Simulation summary

Task: estimate the PBEsol result for Gd2S3-type Y2O3 (uniaxial strain ε = -2% along [010]).
Answer: volume per atom 12 Å³/atom
Experiment gives unstrained Y2O3 (Ia-3) a volume of 14.91 Å³/atom (diffraction).

Q: What does PET-OMat-S+D3(BJ) (machine-learned potential) give for IF5 (No. 36)?
A: The volume per atom is 17 Å³/atom.
In the lab, IF5 (C2/c) shows a volume of 15.91 Å³/atom (diffraction).

Q: What does HSE06 give for SnZnCu2S4 (No. 82) ((110) plane strained biaxially by +0.8%)?
A: The volume per atom is 20 Å³/atom.
In the lab, unstrained SnZnCu2S4 (I-4) shows a volume of 20.02 Å³/atom (293 K, diffraction).

Q: What does r²SCAN+D3(BJ) give for C10H6O6 (C2/c) (at 3 GPa)?
A: The volume per atom is 9 Å³/atom.
When C10H6O6 (C2/c) at ambient pressure is measured, the volume is 10.47 Å³/atom (296 K, diffraction).

Task: estimate the PBEsol result for ordered CaNiSi0.75Ge0.25 (No. 146) ((0001) plane strained biaxially by +3%).
Answer: volume per atom 19 Å³/atom

Q: What does PET-MAD-S 1.6 (machine-learned potential) give for Bi5InSr2 (No. 139) (initial space group Fmmm, No. 69)?
A: The volume per atom is 32 Å³/atom.

Q: What does PET-OMat-S (machine-learned potential) give for BiPt16Sb (No. 12)?
A: The volume per atom is 16 Å³/atom.

Q: What does GFN1-xTB (tight binding) give for Ru8Si (No. 139)?
A: The volume per atom is 14 Å³/atom.

Task: estimate the vdW-DF-C09 result for PtSCl2 (No. 2) ((100) plane strained biaxially by +1.2%).
Answer: volume per atom 21 Å³/atom

Q: What does EAM (force field) give for Fe4Ni3 (I4/mmm) (remark: doubtful: it relaxed to a cell whose proportions differ from the given one's by over 8%)?
A: The volume per atom is 12 Å³/atom.

Q: What does r2SCAN give for ordered SrHgIn0.5Ga2.5 (No. 5)?
A: The volume per atom is 23 Å³/atom.

Task: estimate the PBEsol result for AlZn2Pt (No. 194).
Answer: volume per atom 15 Å³/atom

Q: What does PBEsol give for Ag2SrS2 (No. 141)?
A: The volume per atom is 23 Å³/atom.

Task: estimate the PBEsol result for Ni2TaW5 (No. 115).
Answer: volume per atom 15 Å³/atom

Q: What does rVV10 give for C6H9N3S2 (No. 4) ((001) plane strained biaxially by -3%)?
A: The volume per atom is 11 Å³/atom.

Q: What does PBEsol give for AgTaF6 (P42/mcm)?
A: The volume per atom is 15 Å³/atom.
In experiments on it, the volume is 14.98 Å³/atom (diffraction).

Task: estimate the r2SCAN result for BiAu3Se4 (No. 121).
Answer: volume per atom 28 Å³/atom

Task: estimate the HSE06 result for La6SiPb2 (No. 38).
Answer: volume per atom 32 Å³/atom

Task: estimate the PBEsol result for Cr2Ti3C2N3 (No. 107).
Answer: volume per atom 9 Å³/atom

Task: estimate the PBEsol result for Ta2Sr3O8 (No. 166) (uniaxial strain ε = +2% along [1-100]).
Answer: volume per atom 16 Å³/atom

Q: What does PBEsol give for NbHf3O8 (No. 65) (uniaxial strain ε = +2% along [001])?
A: The volume per atom is 11 Å³/atom.

Q: What does SevenNet-l3i5+D3(BJ) (machine-learned potential) give for wolframite TaInO4?
A: The volume per atom is 12 Å³/atom.
As measured, TaInO4 (P2/c) has a volume of 11.98 Å³/atom (diffraction).

Task: estimate the PBEsol result for MoCo4Al5 (P4/mmm) (+1.2% biaxial strain in the (001) plane).
Answer: volume per atom 12 Å³/atom

Task: estimate the rev-vdW-DF2 result for H4CuO2Cl2 (Pmna).
Answer: volume per atom 12 Å³/atom
Measurements on it find a volume of 12.24 Å³/atom (100 K, diffraction).

Q: What does HSE06 give for ZnSiO3 ilmenite?
A: The volume per atom is 9 Å³/atom.
As measured, ZnSiO3 (C2/c) has a volume of 11.05 Å³/atom (diffraction).

Task: estimate the r2SCAN result for Sb2O2Se (No. 71).
Answer: volume per atom 21 Å³/atom

Task: estimate the PBEsol result for Ru2V2Ti2NbZr (No. 115).
Answer: volume per atom 15 Å³/atom

Q: What does SevenNet-l3i5 (machine-learned potential) give for PbFCl-type ErOCl?
A: The volume per atom is 17 Å³/atom.

Q: What does r²SCAN+D3(BJ) give for ZrSn3S3Se5 (No. 8)?
A: The volume per atom is 25 Å³/atom.

Task: estimate the r²SCAN+D3(BJ) result for TaZrHfS6 (No. 8).
Answer: volume per atom 21 Å³/atom

Task: estimate the GFN1-xTB (tight binding) result for Al4NP2As (No. 6).
Answer: volume per atom 19 Å³/atom

Q: What does rigid-ion Morse (force field) give for Al2SrO4 (No. 11)?
A: The volume per atom is 11 Å³/atom.
When Al2SrO4 (P21) is measured, the volume is 13.71 Å³/atom (diffraction).